First-principles data

Within revPBE, olivine-type BeAl2O4 is found to have a rigidity modulus μ of the isotropic aggregate of 140 GPa, a polycrystalline Young's modulus E of 343 GPa, a Poisson coefficient ν in the isotropic approximation of 0.221, a C11 of 385 GPa, a C12 of 111 GPa and a C13 of 92.1 GPa. In the lab, it shows a shear modulus of 160 GPa (single crystal, aggregate average of measured single-crystal elastic constants), a Young's modulus of 446 GPa and a Poisson's ratio of 0.3. Within r2SCAN+D3, zinc-blende GaSb (F-43m) is found to have a static dielectric constant κ of 16.2. In the lab, it shows a static permittivity of 15 (listed only as dielectric constant). akimotoite (MgSiO3) (R-3, rhombohedral) was studied in r2SCAN+rVV10, where its volume per atom equals 8.7 Å³ per atom. When MgSiO3 (R-3) is measured, the volume is 8.75 Å³/atom (diffraction). Within PBE0, double perovskite Sr2InNbO6 (P21/c, monoclinic) is found to have a volume per atom of 13.3 Å³ per atom. Measurements on it find a volume of 13.36 Å³/atom (diffraction). CeCu2Si2 (I4/mmm, tetragonal) was studied in r2SCAN+rVV10, where its unit-cell edge length a equals 4.050 Å and its unit-cell parameter c equals 9.893 Å. Experiment gives it a = 4.1, c = 9.91 Å (X-ray powder diffraction). marokite (CaMn2O4) was studied in B3LYP (remark: in its own antiferromagnetic order), where its magnetic moment equals 0.00 Bohr magnetons per atom. YB4 (P4/mbm) was studied in DFT-HSE06, where its volume per atom equals 10.1 Å³ per atom. Measurements on it find a volume of 10.16 Å³/atom (diffraction). Within DFT-PBEsol, LaCuOSe (P4/nmm, tetragonal) is found to have a heat of formation of -2.05 eV/atom. cubic BaF2 (Fm-3m) was studied in RPBE, where its electronic contribution to the dielectric constant equals 2.27. When BaF2 (Fm-3m) is measured, the electronic permittivity is 2.16. CsTbCdSe3 (Cmcm, orthorhombic) was studied in DFT-HSE06, where its volume per atom equals 32.5 Å³ per atom. In experiments on it, the volume is 31.23 Å³/atom (153 K, diffraction). Within DFT (LDA), α-As2Te3 (C2/m) is found to have a compression modulus of 38 GPa. Experiment gives it a bulk modulus of 24 GPa (powder, high-pressure X-ray diffraction). AlB2-type VB2 was studied in DFT-r2SCAN, where its polycrystalline Young's modulus E equals 596 GPa, its C11 equals 718 GPa, its C12 equals 122 GPa, its C33 equals 513 GPa and its C44 equals 234 GPa. As measured, it has a Young's modulus of 510 GPa. Within DFT-HSE06, chalcopyrite ZnSnP2 is found to have a static dielectric constant κ of 11.9. In the lab, it shows a static permittivity of 10 (chalcopyrite, 300 K). Within MS2, CoSb2O6 (P42/mnm) is found to have a Co spin moment of 2.52 μ_B. As measured, it has an ordered moment of 3.3 μB (powder, for Co, neutron diffraction). Within AM05, C14 HfMn2 is found to have a magnetic moment of 0.00 Bohr magnetons per atom. Fe3P (I-4) was studied in PBE+U, where its compression modulus equals 86 GPa. Experiment gives it a bulk modulus of 159 GPa (tetragonal schreibersite, powder, 300 K, synchrotron X-ray diffraction in diamond anvil cell). SbTeI (C2/m, monoclinic) (r2SCAN+rVV10 optimized structure) was studied in QSGW, where its computed smallest direct gap equals 1.98 eV. Ba6SbB3S12 (P21/c, monoclinic) was studied in LAK, where its volume per atom equals 27.0 Å³ per atom. In the lab, it shows a volume of 25.59 Å³/atom (293 K, diffraction). Within DFT-HSE06, V4O7 (P-1) (on the r2SCAN+U structure) is found to have a computed energy band gap of 1.56 eV. In the lab, V4O7 (P-1) shows a band gap of 0.15 eV. Within DFT-PBEsol, NdTe2 (P4/nmm, tetragonal) is found to have a heat of formation of -1.29 eV/atom. Within revPBE+D3, monoclinic InTaO4 is found to have a computed smallest direct gap of 3.87 eV. Within r2SCAN+D3, stibiocolumbite (NbSbO4) (remark: of the electrons alone, at long wavelengths) is found to have a refraction index of 2.39 and a Δn of 0.0521. In the lab, it shows a refractive index of 2.42 (stibiocolumbite, at 589 nm, least principal value). Within DFT-r2SCAN, Na2SrGeS4 (R3c, rhombohedral) is found to have a unit-cell edge length a of 23.673 Å and a unit-cell parameter c of 6.948 Å. In the lab, it shows a = 23.543, c = 6.946 Å (296 K, diffraction). Ni2SiO4 (Fd-3m, cubic) was studied in revPBE+D3 (remark: D3 may have made this false), where its Ni spin moment equals 1.56 μ_B. Experimentally, Ni2SiO4 (Pnma) has an ordered moment of 2.03 μB (for Ni, 2 K, neutron powder diffraction). calcite-type VBO3 (R-3c) was studied in vdW-DF-cx, where its unit-cell edge length a equals 4.614 Å and its unit-cell parameter c equals 14.396 Å. Measurements on it find a = 4.573, c = 14.32 Å (diffraction). Within optB88-vdW, TlGaTe2 (I4/mcm, tetragonal) is found to have a volume per atom of 31.7 Å³ per atom. Experimentally, TlGaTe2 (I4/mcm) has a volume of 30.48 Å³/atom (diffraction). Within DFT-r2SCAN, β-LiGaO2 is found to have a volume per atom of 10.7 Å³ per atom. Measurements on it find a volume of 10.75 Å³/atom (diffraction). β-CdP2 (P43212) was studied in PBE0, where its computed energy band gap equals 2.81 eV. In the lab, CdP2 (P43212) shows a band gap of 2.02 eV (single crystal, 293 K). Cs2HgSn3Se8 (P212121) (on the r2SCAN+rVV10 structure) was studied in r2SCANh, where its computed smallest direct gap equals 1.94 eV. Experiment gives it a band gap of 1.96 eV (orthorhombic). Within DFT-HSE06, corundum (Al2O3) is found to have a unit-cell edge length a of 4.753 Å and a unit-cell parameter c of 12.977 Å. In experiments on Al2O3 (R-3c), a = 4.763, c = 13.003 Å (hexagonal, single crystal). Within rVV10, Yb2Ti2O7 (Fd-3m, cubic) is found to have an Yb spin moment of 0.80 μ_B. Experimentally, it has an ordered moment of 0.95 μB (for Yb, at 0.06 K, by neutron diffraction, on a powder). sillenite Bi12GeO20 was studied in PBE+D3, where its volume per atom equals 16.0 Å³ per atom. Experiment gives Bi12GeO20 (I23) a volume of 15.82 Å³/atom (diffraction).